Computed values

Calculations on CaMg2As2 [P-3m1] with DFT (r2SCAN) yield an elastic constant C33 of 95.97 GPa, an elastic constant C44 of 43.44 GPa, a Poisson's ratio (Hill average) of 0.202, a longitudinal speed of sound in a polycrystal of 5.678 km/s, a transverse speed of sound in a polycrystal of 3.469 km/s and an elastic Debye temperature of 399.4 K.
With DFT (r2SCAN), we obtain for Sn2HfSiO8 [P2] (remark: doubtful) a hole mass (harmonic mean over directions) of 2.363 m_e.
With PBE+D3, we obtain for 3R-GaSe a calculated smallest direct gap of 0.721 eV. Experimentally, it has a band gap of 2.1 eV (Photoluminescence).
With DFT (r2SCAN), we obtain for In2GaP3 [Imm2] (shear strain of +2.25% between the [010] and [001] directions) an energy relative to the unstrained cell of 1.992 meV/atom and a shear stress of 1.191 GPa.
With DFT (PBE), we obtain for NaBaGaF6 [P312] a bulk modulus of 48 GPa.
With DFT (r2SCAN), we obtain for Fe [Im-3m] (-1.6% biaxial strain parallel to (001)) a density of states within about 0.2 eV of the Fermi level of 0.847 states/eV per atom, a mean Fermi velocity of 4.071 10⁵ m/s, a spin polarisation near the Fermi level of 19.93 % and a largest spin moment on one atom of 2.351 μB. When unstrained Fe (Im-3m) is measured, the ordered moment is 2.2 μB (for Fe, neutron scattering).
With revPBE, we obtain for SnSi5C6 [Cm] a hole mass (harmonic mean over directions) of 0.568 m_e.
Calculations on GeSi2N4 [Pm] with GFN1-xTB (tight binding) yield a volume of 11.8 Å³ per atom.
Calculations on a sheet of ZnSnO2 with DFT (PBE) (remark: doubtful) yield an ionization potential of 5.06 eV.
With PBE+U, we obtain for CaZrV2O8 [I-4m2] a volume of 13.1 Å³ per atom.
With DFT (PBE), we obtain for YPb2BiO6 [Fm-3m] a density of 8.478 g/cm³, a mean distance to the nearest neighbour of 2.293 Å, a lattice constant a of 8.587 Å and a mean distance from the Y site to its 6 nearest neighbours of 2.200 Å.
With BLYP, we obtain for TaCuAl [Amm2] (pressure: 2 GPa) a density of states within about 0.4 eV of the Fermi level of 0.567 states/eV per atom.
With DFT (LDA), we obtain for W6AlSiC4 [P-6m2] (+2% [1-100] uniaxial strain) a density of states within about 0.4 eV of the Fermi level of 0.597 states/eV per atom.
With DFT (LDA), we obtain for CdHgTe2 [P3m1] (remark: without LO-TO splitting) a top optical phonon of 151 cm⁻¹.
With PBE+D3, we obtain for Ca5OS4 [I4/mmm] a volume of 21.4 Å³ per atom.
With optB88-vdW, we obtain for CuSbPBr [P3m1] a calculated band gap of 0.33 eV.